Computed values

Formula, Symmetry, Case, Method, Result, measured
HfSc₂Mn₃Ge₃, Amm2, -, TPSS, density of electronic states g(E) within roughly 0.4 eV on either side of the Fermi level 0.795 states/eV per atom; near-EF spin polarization -20.12 %; largest local spin magnetic moment μ_spin 2.962 μB, -
Ga₃AsBi₂, Cmc2₁, -, HSE06, density of electronic states g(E) within roughly 0.4 eV on either side of the Fermi level 0.034 states/eV per atom, -
PbMgSnHgTe₄, P2/m, -, PBEsol, density of electronic states g(E) within roughly 0.4 eV on either side of the Fermi level 0.310 states/eV per atom; Hill shear modulus 17.79 GPa; aggregate Young's modulus Y (VRH) 47.47 GPa; frequency of the highest optical mode at Γ in the computed cell 184.7 1/cm; Hill-averaged Poisson ratio 0.334; longitudinal sound velocity vl (polycrystalline) 3.092 km s⁻¹, -
MnReIr₁₀, C2/m, -, LDA, density of electronic states g(E) within roughly 0.4 eV on either side of the Fermi level 0.876 states/eV per atom; near-EF spin polarization 12.65 %; largest local spin magnetic moment μ_spin 2.487 μB, -
Rh₃Pd₂PtO₆, C2/m, -, HSE06, density of electronic states g(E) within roughly 0.4 eV on either side of the Fermi level 0.082 states/eV per atom; frequency of the highest optical mode at Γ in the computed cell 722.2 1/cm; alloy formation enthalpy from the R3̄m parent compounds RhPdO₂ and RhPtO₂ 4.060 meV per atom, -
Pt4AgTi5, Pmmm, -, HSE06, density of electronic states g(E) within roughly 0.4 eV on either side of the Fermi level 0.691 states/eV per atom, -
WTiSe₃Te, P3m1, "(0001) biaxial strain, ε = -3%", r2SCAN-L, density of electronic states g(E) within roughly 0.4 eV on either side of the Fermi level 0.444 states/eV per atom, -
Fe₆Al₃VSi₂, Cmmm, "+1.6% strain along the [001] axis, no transverse cell relaxation", PBEsol, density of electronic states g(E) within roughly 0.4 eV on either side of the Fermi level 0.763 states/eV per atom; E(ε) − E(0) 3.154 meV per atom; uniaxial stress σ (positive in tension) 5.654 GPa, -
Pt, Fm-3m, -, v2-sregTM, density of electronic states g(E) within roughly 0.4 eV on either side of the Fermi level 1.541 states/eV per atom, -
Co₂Ni₄Pt₃, C2/m, -, r2SCAN+rVV10, density of electronic states g(E) within roughly 0.4 eV on either side of the Fermi level 0.877 states/eV per atom; near-EF spin polarization -64.93 %; largest local spin magnetic moment μ_spin 2.140 μB; alloy formation enthalpy from the P3̄m1 parent compounds Ni₂Pt and Co₂Pt -17.28 meV per atom, -
Hf₂ZnIn, P4/mmm, -, HSE06, density of electronic states g(E) within roughly 0.4 eV on either side of the Fermi level 0.651 states/eV per atom; frequency of the highest optical mode at Γ in the computed cell 175.6 1/cm, -
Hf₃ZrGe₄Sb₄, I4mm, under 4 GPa, MS1, density of electronic states g(E) within roughly 0.4 eV on either side of the Fermi level 0.322 states/eV per atom, -
ZrSc₇As₄, I4̄2m, -, r2SCAN+SOC, density of electronic states g(E) within roughly 0.4 eV on either side of the Fermi level 0.710 states/eV per atom, -
AlB2-type scandium diboride, P6/mmm, -, r2SCAN, density of electronic states g(E) within roughly 0.4 eV on either side of the Fermi level 0.273 states/eV per atom; Hill shear modulus 202.2 GPa; aggregate Young's modulus Y (VRH) 451.5 GPa; single-crystal elastic constant C11 509.5 GPa; single-crystal elastic constant C12 48.66 GPa; single-crystal elastic constant C13 65.64 GPa, Young's modulus = 480 GPa (experiment quoted from Levchenko et al.)
MgFePt₂, P4/mmm, -, r2SCAN, density of electronic states g(E) within roughly 0.4 eV on either side of the Fermi level 0.481 states/eV per atom; near-EF spin polarization -55.43 %; largest local spin magnetic moment μ_spin 3.387 μB, -
ScTiZr₆Cu₄, I4mm, "(001) biaxial strain, ε = +1.2%", HSE06, density of electronic states g(E) within roughly 0.4 eV on either side of the Fermi level 0.481 states/eV per atom; E(ε) − E(0) 2.562 meV per atom; mean in-plane stress σ∥ (positive = tensile) 1.769 GPa, -